DFT results

Pd / GGA-PBE / volume: 15 Å³ per atom [lab value: volume 14.71 Å³/atom (diffraction)]
shandite-type Ni₃In₂S₂ / DFT-LDA / volume: 15 Å³ per atom
Cs₂AgSbCl₆ double perovskite, +1.2% biaxial strain in the (111) plane / r²SCAN / volume: 31 Å³ per atom [lab value: unstrained Cs2AgSbCl6 (Fm-3m): volume 30.32 Å³/atom (213 K, diffraction)]
LiNO₃ [R3̄c, No. 167], +1.6% biaxial strain in the (0001) plane / PET-OMAD-S (machine-learned potential) / volume: 10 Å³ per atom
B2 HfRu / GGA-PBEsol / volume: 16 Å³ per atom [lab value: volume 16.77 Å³/atom (diffraction)]
Lu₂VAsO₈ [I4̄m2, No. 119] / DFT-LDA / volume: 12 Å³ per atom
AlAs, at 4 GPa / MACE-MPA-0 (machine-learned potential) / volume: 22 Å³ per atom [lab value: AlAs (F-43m) at ambient pressure: volume 22.67 Å³/atom (diffraction)]
hcp Mg [P6₃/mmc, No. 194], +1% biaxial strain in the (0001) plane / GGA-PBE / volume: 23 Å³ per atom [lab value: unstrained Mg (P63/mmc): volume 23.79 Å³/atom (diffraction)]
TiNbAlC [P6̄m2, No. 187] / SevenNet-l3i5 (machine-learned potential) / volume: 14 Å³ per atom
AlCu [R-3m] / GGA-PBEsol / volume: 13 Å³ per atom [lab value: AlCu (C2/m): volume 14.03 Å³/atom (diffraction)]
rock-salt HfN [Fm-3m], +1.2% biaxial strain in the (110) plane / GGA-PBE / volume: 12 Å³ per atom [lab value: unstrained HfN (Fm-3m): volume 11.53 Å³/atom (diffraction)]
MgLi₂ [Fd3̄m, No. 227] / MACE-MPA-0 (machine-learned potential) / volume: 20 Å³ per atom
rock-salt CaS [Fm3̄m, No. 225], +1.5% biaxial strain in the (001) plane / GGA-PBEsol / volume: 23 Å³ per atom [lab value: unstrained CaS (Fm-3m): volume 23.03 Å³/atom (diffraction)]
rock-salt PbTe [Fm-3m] / GGA-PBE / volume: 35 Å³ per atom [lab value: volume 33.90 Å³/atom (diffraction)]
VNbCN [P3m1, No. 156] / GGA-PBEsol / volume: 10 Å³ per atom
B2 RuAl [Pm-3m] / r²SCAN / volume: 13 Å³ per atom [lab value: volume 13.39 Å³/atom (diffraction)]
body-centered tetragonal In, -1.2% uniaxial strain along [100] / MACE-MPA-0 (machine-learned potential) / volume: 27 Å³ per atom [lab value: unstrained In (I4/mmm): volume 25.49 Å³/atom (diffraction)]
W [Im-3m], -1% biaxial strain in the (001) plane / GGA-PBE / volume: 16 Å³ per atom [lab value: unstrained W (Im-3m): volume 15.85 Å³/atom (diffraction)]
TiWRuAl [F4̄3m, No. 216] / r²SCAN / volume: 15 Å³ per atom
CdMgSSe [P3m1] / DFT-LDA / volume: 25 Å³ per atom
Sc₃YN [Pm3̄m, No. 221] / r²SCAN / volume: 20 Å³ per atom
ZnTe, at 1 GPa / SevenNet-l3i5+D3(BJ) (machine-learned potential) / volume: 28 Å³ per atom [lab value: ZnTe (F-43m) at ambient pressure: volume 28.22 Å³/atom (diffraction)]
HgTe [F-43m] / GGA-PBE / volume: 37 Å³ per atom [lab value: volume 34.01 Å³/atom (diffraction)]
GaN, -3% uniaxial strain along [0001] / GFN1-xTB (tight binding) / volume: 13 Å³ per atom [lab value: unstrained GaN (P63mc): volume 11.52 Å³/atom (diffraction)]
L10 PdAu / DFT-LDA / volume: 15 Å³ per atom
GaBAs₂ [P4̄m2, No. 115], -3.6% uniaxial strain along [110] / SCAN / volume: 18 Å³ per atom
beta-tin Si [I4₁/amd, No. 141] / rSCAN / volume: 15 Å³ per atom [lab value: Si (Fd-3m): volume 20.02 Å³/atom (diffraction)]
fluorite CdF₂ [Fm3̄m, No. 225] / GGA-PBE / volume: 14 Å³ per atom [lab value: volume 13.03 Å³/atom (diffraction)]
AlB2-type ScB2 [P6/mmm], -0.8% biaxial strain in the (10-10) plane / GGA-PBEsol / volume: 10 Å³ per atom [lab value: unstrained ScB2 (P6/mmm): volume 10.08 Å³/atom (diffraction)]
β-Li₃N / PET-OMAD-S (machine-learned potential) / volume: 8 Å³ per atom [lab value: Li3N (P6/mmm): volume 11.36 Å³/atom (diffraction)]
ZrTi2HfN4 [P4mm] / GGA-PBEsol / volume: 11 Å³ per atom
AuIn2 [Fm-3m], -1% uniaxial strain along [001] / GGA-PBE / volume: 25 Å³ per atom [lab value: unstrained AuIn2 (Fm-3m): volume 22.91 Å³/atom (diffraction)]